Compound; Symmetry; System; measured; Theory; Remark; Result
MgMo₂O₂(PO₄)₂; P1, No. 1; -; -; r2SCAN+U; -; "mean-field ordering temperature 223 K; θ_CW 134 K; width of the magnon spectrum 154 meV"
Ta₄SiSb₂; I4/mcm, No. 140; -; -; DFT (r2SCAN); -; "⟨q_Bader⟩(Ta) 0.73 e; ⟨q_Bader⟩(Si) -1.14 e; ⟨q_Bader⟩(Sb) -0.89 e"
Ba₃Rh₇Si₂; R3̄m, No. 166; -; -; DFT (r2SCAN); -; "distance between the nearest rhodium and silicon atoms 2.37 Å; closest Rh–Rh contact distance 2.77 Å; distance between the nearest barium and silicon atoms 3.32 Å; distance between the nearest barium and rhodium atoms 3.34 Å"
KNaHfCl₆; P3̄1c, No. 163; -; -; r2SCAN+rVV10; -; "Na quadrupolar coupling magnitude 0.565 MHz; highest nuclear quadrupole resonance frequency of sodium 0.283 MHz; electric field gradient V_zz at Hf -0.81 ×10²¹ V/m²; Hf quadrupolar asymmetry parameter η_Q 0.00; Hf quadrupolar coupling magnitude 65.9 MHz; highest nuclear quadrupole resonance frequency of hafnium 14.1 MHz"
SrMgCl₄; I4₁/a, No. 88; -; -; r2SCAN+rVV10; -; ΔE_f -2.55 eV per atom
shandite Co₃Sn₂S₂; -; -; net moment = 0.129 μB/atom (roughly, at 2 K, by SQUID magnetometry, on a single crystal); DFT (r2SCAN); -; "magnetic polarization J 0.11 T; electron spin polarisation at ε_F 100 %"
K₄Pu₃SbTe₈; R3̄m, No. 166; Mössbauer hyperfine parameters of 121Sb; -; r2SCAN+rVV10; -; "isomer shift (IS) at the Sb site relative to InSb -7.13 mm/s; quadrupole coupling eQV_zz at the Sb site 1.79 mm/s; electric field gradient V_zz at Sb -4.08 ×10²¹ V/m²; Sb quadrupolar asymmetry parameter η_Q 0.00"
Y₆CuAg₅; Immm, No. 71; -; -; DFT (r2SCAN); -; "σ_abs/V for a small spherical nanoparticle in water at λ = 400–700 nm 33 μm²/μm³; σ_abs/V for a small spherical nanoparticle in water at λ = 700–1350 nm 7.3 μm²/μm³"
NiRh2Sn4; R-3m; -; -; DFT (r2SCAN); -; "real dielectric function ε_1(633 nm) 0.73; absorptive part ε_2 of the complex permittivity for 633 nm light 15"
RhAuZn2; I4/mmm; -; -; DFT (r2SCAN); -; "σ_abs/V for a small spherical nanoparticle in water at λ = 400–700 nm 22 μm²/μm³; σ_abs/V for a small spherical nanoparticle in water at λ = 700–1350 nm 6.0 μm²/μm³"
Pd₆Cu₂Ag; P6̄m2, No. 187; -; -; DFT (r2SCAN); -; average interband ε₂ between 800 and 2500 nm 31
ZnPt₃O₆; Cmmm, No. 65; -; -; hybrid DFT (HSE06); -; theoretical bandgap 1.23 eV
huntite-type terbium ferroborate; -; -; TbFe3(BO3)4 (P3121): ordered moment = 4.4 μB (for Fe, roughly, at 2 K, by neutron diffraction, on a powder); hybrid DFT (HSE06); 4f moments left out; max. abs. magnetic moment per Fe atom (within atomic spheres) 4.08 Bohr magnetons
MgTiZn₄; Pmmm, No. 47; -; -; DFT (r2SCAN); -; "slope of ln(magnetic moment) vs. ln(volume) 1.62; bulk modulus of elasticity 86.8 GPa"
Sr3MgIn2; Cmmm; -; -; DFT (r2SCAN); -; "optical reflectivity R at 450 nm 61 %; optical reflectivity R at 550 nm 60 %; optical reflectivity R at 633 nm 60 %; optical reflectivity R at 650 nm 59 %"
potassium tetrafluorogallate; Pnma, No. 62; -; -; DFT (r2SCAN); -; splitting of the top two valence bands 0.00 eV
(O2)PbF5; P-1; -; -; r2SCAN+rVV10; -; "electron effective mass along a direction 20° from [111̄] 8.4 m_e; electron effective mass along a direction 20° from [011] 18 m_e"
TlInUCl6; P-31c; -; -; r2SCAN+U; -; conduction-band effective mass 37.00 m_e
Sr₂Ir₂Ge₂B; C2/m, No. 12; -; -; DFT (r2SCAN); -; "B 2p PDOS per atom integrated over occupied states 2.5; occupied B 2p band centre relative to E_F -3.55 eV"
Ti₆MoFe₅; Cmmm, No. 65; -; -; DFT (r2SCAN); -; net spin moment 0.22 μ_B/atom
Ca₅In₃; P6̄2m, No. 189; -; -; DFT (r2SCAN); -; "In 5s PDOS per atom integrated over occupied states 1.6; occupied In 5s band centre relative to E_F -5.22 eV; In 5p PDOS per atom integrated over occupied states 3.3; occupied In 5p band centre relative to E_F -1.34 eV"
Ir₂Si; Pnma, No. 62; -; -; DFT (r2SCAN); -; "optical reflectivity R at 450 nm 51 %; optical reflectivity R at 550 nm 54 %; optical reflectivity R at 633 nm 55 %; optical reflectivity R at 650 nm 55 %"
NiAu7Zn4; P-1; -; -; DFT (r2SCAN); -; "Ni 3d PDOS per atom integrated over occupied states 9.0; occupied Ni 3d band centre relative to E_F -1.14 eV; Au 5d PDOS per atom integrated over occupied states 9.8; occupied Au 5d band centre relative to E_F -4.80 eV; Zn 3d PDOS per atom integrated over occupied states 10; occupied Zn 3d band centre relative to E_F -7.65 eV"
CaPd6Pt6; Immm; -; -; DFT (r2SCAN); -; "hyperbolic spectral bandwidth Δ(ħω) 0.00 eV; average interband ε₂ between 800 and 2500 nm 61"